crystal; space group; lab value; theory; result
MoTe2; P-6m2, No. 187; MoTe2 (2H, P63/mmc): refractive index = 4.84 (at 1550 nm, in the basal plane, spectroscopic ellipsometry), refractive index = 3.3 (at 1550 nm, along c, spectroscopic ellipsometry); r²SCAN and r²SCAN+rVV10; "refractive index for light polarized perpendicular to the c axis 4.256; refractive index for polarisation parallel to the c-axis 2.653"
ZnBeTe2; R3m; -; r²SCAN and r²SCAN+rVV10; "refractive index for light polarized perpendicular to the c axis 2.701; refractive index for polarisation parallel to the c-axis 2.726"
benitoite (BaTiSi3O9); -; refractive index = 1.757 (benitoite, single crystal, at 589 nm, in the basal plane), refractive index = 1.804 (benitoite, single crystal, at 589 nm, along c); r²SCAN; "refractive index for light polarized perpendicular to the c axis 1.755; refractive index for polarisation parallel to the c-axis 1.801"
CuPt-ordered GaAs0.5P0.5; -; -; r²SCAN; "refractive index for light polarized perpendicular to the c axis 3.216; refractive index for polarisation parallel to the c-axis 3.212"
GaSb3(PO4)6; R3, No. 146; -; r²SCAN; "refractive index for light polarized perpendicular to the c axis 1.671; refractive index for polarisation parallel to the c-axis 1.665"
Ag(C8H6ON4S)(PF6); Cm, No. 8; -; r²SCAN and r²SCAN+rVV10; "refractive index for light polarized at θ = 17° from z and φ = 0° from x 1.626; refractive index for light polarized at θ = 73° from z and φ = 180° from x 1.776; n (E ∥ b) 1.861"
BaPtO3; P63mc, No. 186; -; r²SCAN; "refractive index for light polarized perpendicular to the c axis 1.966; refractive index for polarisation parallel to the c-axis 2.519"
SrGeO4H2; I-42d, No. 122; -; r²SCAN; "refractive index for light polarized perpendicular to the c axis 1.726; refractive index for polarisation parallel to the c-axis 1.685"